{"compound": "niobium disulfide (NbS₂)", "system": "ultrathin sheet", "method": "GGA-PBEsol", "near-Fermi-level density of states (DOS, window half-width ≈ 0.2 eV) [states/eV per atom]": 0.838}
{"compound": "Ni₃PtGe₄", "space_group": "P2₁/m, No. 11", "method": "MACE-MPA-0 (machine-learned potential)", "formation energy from the elements [eV per atom]": -0.34}
{"compound": "Na2TaNbO6", "space_group": "R3", "system": "+2% biaxial strain in the (0001) plane, other dimensions held", "method": "HSE06@PBE", "theoretical lowest direct band-gap energy E_dir [eV]": 4.381}
{"compound": "Si₇C₃Ge₄", "space_group": "Imm2, No. 44", "method": "GGA-PBEsol", "a-axis lattice constant [Å]": 3.523, "cell parameter along the b axis [Å]": 3.531, "c lattice constant [Å]": 35.51, "crystallographic density D_x [g/cm³]": 3.933, "average distance from each atom to its closest neighbor [Å]": 2.134, "shortest Ge–neighbor distance in the first coordination shell [Å]": 2.302}
{"compound": "h-MgO", "space_group": "P63/mmc", "system": "+2.25% uniaxial strain along [0001]", "method": "rigid-ion Morse (force field)", "volume [Å³/atom]": 11.4, "expt.": "unstrained MgO (Fm-3m): volume = 9.34 Å³/atom (diffraction)"}
{"compound": "ordered Sn₀.₂₅Si₀.₂₅Ge₀.₅", "space_group": "Pmm2, No. 25", "method": "GGA-PBEsol", "a-axis lattice constant [Å]": 4.102, "cell parameter along the b axis [Å]": 4.132, "c lattice constant [Å]": 5.851, "crystallographic density D_x [g/cm³]": 4.890, "average distance from each atom to its closest neighbor [Å]": 2.487}
{"compound": "cubic barium titanate", "system": "biaxially strained by +2.4% in the (001) plane", "method": "GGA-PBE", "volume [Å³/atom]": 13.5, "expt.": "unstrained BaTiO3 (Pm-3m): volume = 12.89 Å³/atom (diffraction)"}
{"compound": "D022 tantalum trialuminide", "method": "r²SCAN", "volume [Å³/atom]": 15.6, "expt.": "volume = 15.75 Å³/atom (293 K, diffraction)"}